First-principles data

[GGA-PBEsol] zincblende Sn₀.₅Ge₀.₅ (remark: doubtful): mean density of states in a window of roughly ±0.2 eV centred on E_F = 0.036 states/eV per atom
[PBE+D3(BJ)] bismuth vanadium sulfide BiVS₄ in P-6m2, hexagonal, collinear AFM, moments changing sign from one (0001) plane to the next: mean density of states in a window of roughly ±0.4 eV centred on E_F = 0.681 states/eV per atom, maximum site-projected spin moment = 0.850 μ_B, energy relative to the ferromagnetically initialized configuration = -6.89 meV per V atom
[LDA] ordered Ge₀.₂₅Si₀.₇₅O₂ in C2/m, monoclinic, ε_[001] = -1%, uniaxial: calculated E_g (direct) = 4.162 eV
[WC] W-Al compound WAl₂ in Fm-3m, cubic, fixed TaAl₂ cell: mean density of states in a window of roughly ±0.2 eV centred on E_F = 1.236 states/eV per atom, average band velocity magnitude at E_F = 3.369 10⁵ m/s
[PET-OMat-S (machine-learned potential)] molybdenum vanadium silicide MoVSi₂ in Cmmm, orthorhombic: formation energy = -0.16 eV per atom
[SevenNet-0+D3(BJ) (machine-learned potential)] CsBaI3 in Pm-3m (remark: without LO-TO splitting): maximum zone-center phonon frequency (no LO-TO splitting) = 126 cm-1
[rev-vdW-DF2] ordered RuCl₂.₅Br₀.₅ in Amm2, orthorhombic, +1.5% equibiaxial strain in (001) (remark: doubtful): E(ε) − E(0) = 2.508 meV/atom
[GGA-PBEsol] ordered Ga₀.₈Al₀.₂P₀.₄As₀.₆ in R3m, rhombohedral, -2.25% equibiaxial strain in (0001): a = 3.855 Å, unit cell dimension c = 48.81 Å, density = 4.699 g/cm³, nearest-neighbor distance averaged over all atoms = 2.372 Å, shortest Ga–X distance (X in the first shell) = 2.350 Å, distance from gallium to the furthest atom in its first coordination sphere = 2.446 Å
[r²SCAN+D3(BJ)-ATM] trigonal tellurium, +2.4% equibiaxial strain in (0001): lowest optical phonon frequency at Γ (imaginary shown as negative) = 84.15 cm-1
[GGA-PBE] Fe-Co-Ni compound Fe₃Co₂Ni in P4/mmm, tetragonal, ε_[001] = +2%, uniaxial: maximum site-projected spin moment = 2.708 μ_B
[GGA-PBEsol] chromium boride Cr₃B₄ in Immm, orthorhombic: a = 2.887 Å, length of lattice vector b = 2.923 Å, unit cell dimension c = 12.94 Å, density = 6.059 g/cm³, nearest-neighbor distance averaged over all atoms = 1.914 Å, shortest B–X distance (X in the first shell) = 1.720 Å; vs expt.: a = 2.952, b = 2.986, c = 13.02 Å (diffraction, on the paper's own axes), density = 5.76 g/cm³ (theoretical density)
[PET-OMat-S (machine-learned potential)] ordered Hf₀.₅Zr₀.₅Ni₃ in P-6m2, hexagonal, -1% equibiaxial strain in (10-10): E(ε) − E(0) = 2.461 meV/atom, average of the two in-plane principal stresses (tension taken as positive) = -3.120 GPa